Computed values

DFT-LDA predicts that Cu2CdSnTe4 (I-42m) (remark: without LO-TO splitting) has a maximum zone-center phonon frequency (no LO-TO splitting) of 188 cm-1. Experimentally, it has a highest zone-centre phonon of 196 cm⁻¹ (powder, Raman).